Ba2O6RhTa (Fm-3m) by HSE → calculated lowest direct bandgap 3.097 eV, shear modulus (VRH average) 106.5 GPa, polycrystalline Young's modulus (Hill) 267.4 GPa, elastic stiffness constant C11 355.2 GPa, elastic stiffness constant C12 95.09 GPa, elastic stiffness constant C44 93.20 GPa
ordered AlP0.8As0.2 (Imm2), pressurized to 8 GPa by r2SCAN+D3(BJ) → calculated lowest direct bandgap 1.606 eV
anticotunnite lithium oxide, uniaxial [010] strain of -1% by AM05 → calculated lowest direct bandgap 5.829 eV
CsKZrF6 (P312), -3% biaxial strain in the (10-10) plane by LDA → calculated lowest direct bandgap 6.670 eV
RhBiSe (P213) by HISS → calculated lowest direct bandgap 1.284 eV
Ba4O12PbZr3 (Im-3m), uniaxial [111] strain of +1.6% by HSE → calculated lowest direct bandgap 3.936 eV, strain energy Es 2.547 meV per atom, σ_uniaxial (tensile > 0) 3.413 GPa
CsLiSe (P-6m2) by HSE → calculated lowest direct bandgap 2.958 eV
AsBaFMg (P4/nmm) by HSE → calculated lowest direct bandgap 2.212 eV
BrScTe (C2/m) by r2SCAN+D3(BJ) → calculated lowest direct bandgap 1.993 eV
SiO2 (silica) (I4/m) by r2SCAN+rVV10 → calculated lowest direct bandgap 7.434 eV; vs expt.: SiO2 (P42/mnm): optical gap = 8.75 eV (single crystal, 290 K, optical absorption threshold)
O2RbTl (R3m), with the lattice vectors of KTlO2 by LDA → calculated lowest direct bandgap 1.193 eV
tetragonal potassium bifluoride by r2SCAN+D3(BJ) → calculated lowest direct bandgap 8.145 eV
Cu2GeMgTe4 (I-42m), under biaxial strain of +4.5% in the (001) plane, other dimensions fixed by HSE → calculated lowest direct bandgap 0.738 eV, strain energy Es 33.75 meV per atom, mean biaxial stress (tension positive) 3.780 GPa
double perovskite Ba2O6SbY by GW (G0W0@r2SCAN) → calculated lowest direct bandgap 6.186 eV
ordered Cd2PbSe1.5S0.5Te (C2) by optPBE-vdW → calculated lowest direct bandgap 1.102 eV
SnTe4Zr (I-4) by HISS+SOC → calculated lowest direct bandgap 1.234 eV
CsH2NaPd (I4mm), +0.75% (001) biaxial strain by HSE → calculated lowest direct bandgap 1.627 eV
Mg2GeO4 (magnesium orthogermanate) (Fddd) by HISS → calculated lowest direct bandgap 6.076 eV; vs expt.: Mg2GeO4 (spinel, Fd-3m): optical gap = 5.1 eV (film, spectroscopic ellipsometry)
As4Ca3Cd2Cu2 (P-3m1) by HSE → calculated lowest direct bandgap 0.913 eV, hole effective mass mh* harmonically averaged over directions 0.135 m₀
Ga3AlP2As2 (Pmm2), at 0.5 GPa by LDA → calculated lowest direct bandgap 1.246 eV
Br4HgInSnTl (Cm) by HSE → calculated lowest direct bandgap 2.486 eV
BBrCd2ClKO3 (R3), with the lattice vectors of RbCd2BO3BrCl by rSCAN → calculated lowest direct bandgap 3.673 eV
F4PbSr (R-3m), with the lattice vectors of SrCaF4 by HSE → calculated lowest direct bandgap 6.221 eV
AsAuSr2 (Fm-3m) by HSE → calculated lowest direct bandgap 1.066 eV
O2PSY (P3m1) by LDA → calculated lowest direct bandgap 2.298 eV
CsGeSbI6 (P312) by GGA-PBEsol → calculated lowest direct bandgap 2.361 eV
BeCd2O3 (Imm2) by HISS → calculated lowest direct bandgap 2.736 eV
Ag2HfLiNaS4 (P-42m), -1% (001) biaxial strain by HSE → calculated lowest direct bandgap 3.685 eV
ordered Cd0.4Zn0.6O (Cm) by HSE → calculated lowest direct bandgap 1.627 eV; vs expt.: Cd0.4Zn0.6O (alloy, wurtzite, P63mc): optical gap = 2.95 eV (direct, electrodeposited polycrystalline film, optical transmission)
Al3InN3P (Pm) by HSE → calculated lowest direct bandgap 0.723 eV
Br4GaHg (P-1), pressurized to 6 GPa by GW (G0W0@r2SCAN) → calculated lowest direct bandgap 3.993 eV
ordered Al0.6Ga0.4P0.2As0.8 (Imm2), pressurized to 1 GPa by optB88-vdW → calculated lowest direct bandgap 1.282 eV